Simulation summary

crystal & space group & case & theory & remark & result & lab value \\
\hline
ErCr$_{7}$O$_{12}$ & No. 204 & - & PBE+U & - & cell length a 7.476 Å & - \\
ScInN$_{2}$ & No. 156 & -2% biaxial strain in the (0001) plane & PBEsol & - & cell length a 3.465 Å; c-axis length 5.595 Å; calculated density 5.359 g cm⁻³; average nearest-neighbor distance ⟨d$_{NN}$⟩ 2.099 Å; shortest N–neighbor distance in the first coordination shell 2.086 Å; distance from nitrogen to the furthest atom in its first coordination sphere 2.170 Å & - \\
GdCu$_{4}$Ga$_{8}$ & No. 69 & - & PBE+U & - & cell length a 5.270 Å; lattice constant b 12.56 Å; c-axis length 12.62 Å & - \\
barium plumbate (BaPbO$_{3}$) & No. 74 & +2.4% biaxial strain in the (001) plane & PBE & - & cell length a 6.280 Å; lattice constant b 8.886 Å; c-axis length 6.115 Å; calculated density 7.641 g cm⁻³; average nearest-neighbor distance ⟨d$_{NN}$⟩ 2.329 Å; shortest O–neighbor distance in the first coordination shell 2.223 Å & BaPbO3 (orthorhombic distorted perovskite, Imma): a = 6.02, b = 6.063, c = 8.501 Å (ceramic, 300 K, Ibmm setting, X-ray powder diffraction, on the paper's own axes); unstrained BaPbO3 (perovskite type): density 8.352 g/cm³ (X-ray cell volume) \\
AuGaCl$_{4}$ & No. 12 & at 1 GPa & PBE+D3(BJ) & - & cell length a 11.39 Å; lattice constant b 3.529 Å; c-axis length 6.819 Å; calculated density 5.108 g cm⁻³; average nearest-neighbor distance ⟨d$_{NN}$⟩ 2.435 Å; shortest Cl–neighbor distance in the first coordination shell 2.331 Å & - \\
Au$_{2}$Ni$_{3}$Sn$_{2}$ & No. 8 & - & PBE & - & cell length a 11.72 Å; lattice constant b 4.073 Å; c-axis length 5.335 Å; calculated density 11.28 g cm⁻³; average nearest-neighbor distance ⟨d$_{NN}$⟩ 2.553 Å; β angle of the conventional unit cell 111.1 deg & - \\
Ga$_{2}$PSb & No. 115 & +0.5% biaxial strain in the (001) plane & PBEsol & - & cell length a 4.096 Å; c-axis length 5.766 Å; calculated density 5.015 g cm⁻³; average nearest-neighbor distance ⟨d$_{NN}$⟩ 2.464 Å; shortest Sb–neighbor distance in the first coordination shell 2.596 Å; distance from antimony to the furthest atom in its first coordination sphere 2.596 Å & - \\
Nb$_{2}$Co$_{12}$P$_{7}$ & No. 174 & - & PBE & - & cell length a 8.863 Å; c-axis length 3.518 Å & - \\
ferroelectric orthorhombic zirconium oxide & - & +1.6% uniaxial strain along [001] & PBE & - & cell length a 5.309 Å; lattice constant b 5.079 Å; c-axis length 5.212 Å; calculated density 5.824 g cm⁻³; average nearest-neighbor distance ⟨d$_{NN}$⟩ 2.079 Å; shortest Zr–neighbor distance in the first coordination shell 2.046 Å & ZrO2 (Pca21): a = 5.26, b = 5.068, c = 5.077 Å (diffraction, on the paper's own axes); unstrained ZrO2 (phase not stated): density 5.89 g/cm³ \\
TaW$_{3}$S$_{8}$ & No. 8 & -2% biaxial strain in the (100) plane & PBE+D3(BJ) & - & cell length a 12.10 Å; lattice constant b 3.135 Å; c-axis length 10.87 Å; calculated density 8.051 g cm⁻³; average nearest-neighbor distance ⟨d$_{NN}$⟩ 2.400 Å; shortest Ta–neighbor distance in the first coordination shell 2.426 Å & - \\
FeSeS & No. 31 & -2.4% biaxial strain in the (100) plane & PBEsol & - & cell length a 3.503 Å; lattice constant b 4.455 Å; c-axis length 5.396 Å; calculated density 6.580 g cm⁻³; average nearest-neighbor distance ⟨d$_{NN}$⟩ 2.204 Å; shortest S–neighbor distance in the first coordination shell 2.171 Å & - \\
Ti4HfCN4 & R3m & - & PBEsol & - & cell length a 3.038 Å; c-axis length 37.04 Å; calculated density 7.372 g cm⁻³; average nearest-neighbor distance ⟨d$_{NN}$⟩ 2.134 Å; shortest Hf–neighbor distance in the first coordination shell 2.187 Å; distance from hafnium to the furthest atom in its first coordination sphere 2.195 Å & - \\
HfWSe$_{5}$ & No. 107 & at 1 GPa & PBE & - & cell length a 6.836 Å; c-axis length 11.89 Å; calculated density 4.528 g cm⁻³; average nearest-neighbor distance ⟨d$_{NN}$⟩ 2.406 Å; shortest W–neighbor distance in the first coordination shell 2.333 Å; distance from tungsten to the furthest atom in its first coordination sphere 2.427 Å & - \\
YLuSi$_{2}$O$_{7}$ & No. 5 & at 4.5 GPa & PBEsol & - & cell length a 6.768 Å; lattice constant b 8.749 Å; c-axis length 4.689 Å; calculated density 5.272 g cm⁻³; average nearest-neighbor distance ⟨d$_{NN}$⟩ 1.730 Å; shortest O–neighbor distance in the first coordination shell 1.622 Å & - \\
TaNbO$_{5}$ & No. 26 & -0.75% uniaxial strain along [010] & PBE & - & cell length a 3.596 Å; lattice constant b 5.714 Å; c-axis length 12.10 Å; calculated density 4.728 g cm⁻³; average nearest-neighbor distance ⟨d$_{NN}$⟩ 1.864 Å; shortest Ta–neighbor distance in the first coordination shell 1.820 Å & - \\
TaNbMo2P4 & Imm2 & +0.8% biaxial strain in the (100) plane & PBE & - & cell length a 3.257 Å; lattice constant b 13.18 Å; c-axis length 5.726 Å; calculated density 7.969 g cm⁻³; average nearest-neighbor distance ⟨d$_{NN}$⟩ 2.493 Å; shortest Mo–neighbor distance in the first coordination shell 2.476 Å & - \\
Ti$_{4}$Fe$_{6}$CoGe$_{6}$ & No. 229 & - & PBE & - & cell length a 7.688 Å & - \\
Sc$_{3}$InN$_{4}$ & No. 221 & at 5 GPa & LDA & - & cell length a 4.447 Å; calculated density 5.774 g cm⁻³; average nearest-neighbor distance ⟨d$_{NN}$⟩ 2.223 Å; shortest N–neighbor distance in the first coordination shell 2.223 Å; distance from nitrogen to the furthest atom in its first coordination sphere 2.223 Å; relative volume change -2.162 % & - \\
high quartz (silicon dioxide) & - & +2% biaxial strain in the (11-20) plane & r²SCAN & - & cell length a 5.113 Å; c-axis length 5.655 Å; calculated density 2.387 g cm⁻³; average nearest-neighbor distance ⟨d$_{NN}$⟩ 1.616 Å; shortest Si–neighbor distance in the first coordination shell 1.612 Å; distance from silicon to the furthest atom in its first coordination sphere 1.620 Å & unstrained SiO2 (high quartz (hexagonal, called α in source), P6222): density 2.533 g/cm³ (high-temperature form); unstrained SiO2 (β-quartz, P6222): a = 5.01, c = 5.47 Å \\
SnZrSe$_{4}$ & No. 82 & +2% biaxial strain in the (001) plane & r²SCAN & - & cell length a 6.142 Å; c-axis length 10.66 Å; calculated density 4.342 g cm⁻³; average nearest-neighbor distance ⟨d$_{NN}$⟩ 2.547 Å; shortest Se–neighbor distance in the first coordination shell 2.546 Å; distance from selenium to the furthest atom in its first coordination sphere 2.551 Å & - \\
CrFeO$_{3}$ & No. 155 & - & PBE & - & cell length a 5.024 Å; c-axis length 13.69 Å; calculated density 5.187 g cm⁻³; average nearest-neighbor distance ⟨d$_{NN}$⟩ 1.957 Å & CrFeO3 (R-3c): density 5 g/cm³ \\
Cu$_{2}$MnSn & No. 40 & +1% uniaxial strain along [100] & PBEsol & not the ground state & cell length a 4.305 Å; lattice constant b 9.427 Å; c-axis length 5.529 Å; calculated density 8.901 g cm⁻³; average nearest-neighbor distance ⟨d$_{NN}$⟩ 2.601 Å; shortest Cu–neighbor distance in the first coordination shell 2.546 Å & - \\
PbMg2SeTe2 & Imm2 & -1% uniaxial strain along [010] & r²SCAN & - & cell length a 4.498 Å; lattice constant b 4.669 Å; c-axis length 20.16 Å; calculated density 4.627 g cm⁻³; average nearest-neighbor distance ⟨d$_{NN}$⟩ 2.760 Å; shortest Te–neighbor distance in the first coordination shell 2.779 Å & - \\
IrCuAl6 & P-6m2 & at 6 GPa & PBE & - & cell length a 4.272 Å; c-axis length 7.541 Å; calculated density 5.820 g cm⁻³; average nearest-neighbor distance ⟨d$_{NN}$⟩ 2.467 Å; shortest Ir–neighbor distance in the first coordination shell 2.466 Å; distance from iridium to the furthest atom in its first coordination sphere 2.795 Å & - \\
Ba2CdTeS6 & I4/m & - & PBEsol & - & cell length a 6.653 Å; c-axis length 11.60 Å; calculated density 4.575 g cm⁻³; average nearest-neighbor distance ⟨d$_{NN}$⟩ 2.664 Å; shortest Te–neighbor distance in the first coordination shell 2.620 Å; distance from tellurium to the furthest atom in its first coordination sphere 2.677 Å & - \\
Pt$_{8}$GeSi$_{3}$ & No. 10 & -0.5% biaxial strain in the (001) plane & PBEsol & - & cell length a 4.081 Å; lattice constant b 5.544 Å; c-axis length 8.244 Å; calculated density 15.34 g cm⁻³; average nearest-neighbor distance ⟨d$_{NN}$⟩ 2.455 Å; shortest Si–neighbor distance in the first coordination shell 2.437 Å & - \\
NbWCN & No. 156 & +1.2% biaxial strain in the (0001) plane & PBE & - & cell length a 2.999 Å; c-axis length 17.13 Å; calculated density 11.31 g cm⁻³; average nearest-neighbor distance ⟨d$_{NN}$⟩ 2.205 Å; shortest N–neighbor distance in the first coordination shell 2.172 Å; distance from nitrogen to the furthest atom in its first coordination sphere 2.339 Å & - \\
BaSrSi$_{4}$ & No. 119 & - & PBEsol & - & cell length a 4.497 Å; c-axis length 13.92 Å; calculated density 3.979 g cm⁻³; average nearest-neighbor distance ⟨d$_{NN}$⟩ 2.635 Å; shortest Si–neighbor distance in the first coordination shell 2.310 Å; distance from silicon to the furthest atom in its first coordination sphere 2.521 Å & - \\
GeSi$_{2}$N$_{4}$ & No. 6 & - & PBE & - & cell length a 7.803 Å; lattice constant b 2.985 Å; c-axis length 7.813 Å; calculated density 3.886 g cm⁻³; average nearest-neighbor distance ⟨d$_{NN}$⟩ 1.763 Å; β angle of the conventional unit cell 119.8 deg & - \\
BaPt5 & P6/mmm & -0.75% biaxial strain in the (0001) plane & r²SCAN & - & cell length a 5.542 Å; c-axis length 4.340 Å; calculated density 16.01 g cm⁻³; average nearest-neighbor distance ⟨d$_{NN}$⟩ 2.780 Å; shortest Pt–neighbor distance in the first coordination shell 2.696 Å; distance from platinum to the furthest atom in its first coordination sphere 2.771 Å & unstrained BaPt5 (CaCu5 type, P6/mmm): a = 5.505, c = 4.342 Å (quenched high-temperature phase), density 16.21 g/cm³ (X-ray density, X-ray powder diffraction) \\
naumannite (silver(I) selenide) & - & +0.75% biaxial strain in the (001) plane & r²SCAN & - & cell length a 4.483 Å; lattice constant b 7.121 Å; c-axis length 7.575 Å; calculated density 8.095 g cm⁻³; average nearest-neighbor distance ⟨d$_{NN}$⟩ 2.659 Å; shortest Ag–neighbor distance in the first coordination shell 2.652 Å & Ag2Se (P212121): a = 4.336, b = 7.07, c = 7.774 Å (290 K, diffraction, on the paper's own axes); unstrained Ag2Se (P212121): density 8.216 g/cm³ (288 K) \\
Pd$_{2}$GeSi & No. 31 & +2% uniaxial strain along [010] & PBE & - & cell length a 3.426 Å; lattice constant b 5.933 Å; c-axis length 6.255 Å; calculated density 8.189 g cm⁻³; average nearest-neighbor distance ⟨d$_{NN}$⟩ 2.509 Å; shortest Si–neighbor distance in the first coordination shell 2.461 Å & - \\